HSE06 hybrid DFT predicts that AlBa₂NbO₆ (Fm-3m) has a computed Eg of 4.50 eV. DFT (PBEsol) gives GaIn₃N₄ (Pmn2₁) an E_f of -0.13 eV per atom. r2SCAN meta-GGA predicts that GaInN₂ (P3m1) (at 3 GPa) has a computed Eg of 0.73 eV. When In0.5Ga0.5N (alloy, wurtzite, P63mc) is measured, the band gap is 1.75 eV (film, 295 K, optical absorption). AM05 gives Co₃V₂ (I4/mmm) (at 4 GPa) a D(E) averaged from about 0.2 eV below to about 0.2 eV above EF of 1.003 states/eV per atom, a spin polarisation near the Fermi level of -19.24 % and a largest local spin magnetic moment μ_spin of 1.047 μ_B. DFT (PBEsol) predicts that PbSSeSn (R-3m) (-2% biaxial strain in the (0001) plane) has a lowest Γ-point phonon frequency excluding acoustic modes (imaginary reported as negative) of 41.40 cm-1. GW (G₀W₀@HSE06) gives MgS (P63mc) a computed Eg^dir of 5.567 eV. HSE06 hybrid DFT predicts that Sr2ScRuO6 (Fm-3m) (remark: not the ground state) has an E_f of -2.58 eV per atom. DFT (PBEsol) predicts that CoFeMn₂Ni₈ (Fmmm) (remark: not the ground state) has a volume per atom of 10.5 Å³ per atom. PET-MAD-S 1.6 (machine-learned potential) predicts that Hg₃S₂Se (P6₃mc) has an E_f of -0.23 eV per atom. r2SCAN meta-GGA predicts that RhPdZnAl (P4mm) (on the lattice of RhPdZnGa) has a room-temperature resistivity of 7.4 micro-ohm cm. DFT-LDA predicts that AuCa₂Co₃ (R-3m) (-1% biaxial strain in the (10-10) plane) has a magnetization M of 0.61 Bohr magnetons per atom. DFT-LDA predicts that Ba₂InOSr (P4/mmm) has a D(E) averaged from about 0.2 eV below to about 0.2 eV above EF of 0.728 states/eV per atom. DFT (PBEsol) gives CsH₃Si (P2₁/m) a volume per atom of 19.7 Å³ per atom. DFT (PBEsol) gives BeS₅Zn₄ (I-4m2) (+1.2% biaxial strain in the (001) plane) a total (electronic + ionic) dielectric constant of 8.9. DFT (PBEsol) gives RbNaCdF6 (P312) (+4.5% shear strain between [11-20] and [0001]) (remark: without LO-TO splitting) a highest Γ-point phonon frequency of 448 cm-1. MS2 predicts that AgNaSe₄Y₂ (P2/m) (at 2 GPa) has a computed Eg^dir of 2.178 eV. PET-OMat-S (machine-learned potential) gives Co₆MoTi (P4/mmm) a single-crystal elastic constant C44 of 160.1 GPa, a Hill-averaged Poisson ratio of 0.261, a speed of sound (longitudinal, polycrystalline) of 6.300 km/s, a transverse acoustic velocity vT in polycrystalline form of 3.581 km/s and a Debye temperature derived from elastic moduli of 526.0 K. DFT (PBEsol) predicts that AgCu₂Pt (P2/m) (remark: without LO-TO splitting) has a highest Γ-point phonon frequency of 243 cm-1. r2SCAN meta-GGA gives cooperite (PtS) (+2% uniaxial strain along [100], other dimensions held) a mean nearest-neighbor separation of 2.332 Å, a minimum first-shell coordination distance d_min of Pt of 2.329 Å and a longest Pt bond length in the first coordination shell of 2.341 Å. DFT (PBEsol) predicts that HfIn₃Zr₂ (P4/mmm) has a compression modulus of 106 GPa. OFR2 gives BaCs₂O₄Pt (I-4m2) an E_f of -1.42 eV per atom. r2SCAN meta-GGA gives Au₂Ga₂SSe₃ (C2) (remark: doubtful: this method may have relaxed the cell to another structure than the given one) a conduction-band effective mass of 0.41 m0. HSE06+D3(BJ) predicts that Au4Se4Br3Cl (P1) has a conduction-band effective mass of 0.30 m0. DFT (PBEsol) predicts that SrSnF6 (Fm-3m) has a volume per atom of 20.9 Å³ per atom.